r2SCAN+D3(BJ) predicts that Ti3S4Te2 [P3m1] has a volume of 21.7 Å³/atom.

r2SCAN+rVV10 predicts that RuGa2Al6 [P-62m] has a volume of 15.7 Å³/atom.

HSE06 gives Zr2HfTaC2N2 [C2/m] a volume of 11.9 Å³/atom.

BLYP gives YCuF6 [R-3m] (remark: doubtful) a volume of 11.8 Å³/atom.

HSE06 gives CrAl3 [I4/mmm] (remark: not the ground state) a volume of 15.1 Å³/atom.

EAM (force field) gives Fe [Fm-3m] (uniaxial strain ε = +1% along [111]) a volume of 12.3 Å³/atom. In experiments on unstrained Fe (Fm-3m), the volume is 11.58 Å³/atom (diffraction).

r2SCAN predicts that In3AlN4 [Cm] has a volume of 14.2 Å³/atom.

PBEsol predicts that Mg2Pb3S3Se2 [Imm2] (at 2 GPa) has a volume of 23.0 Å³/atom.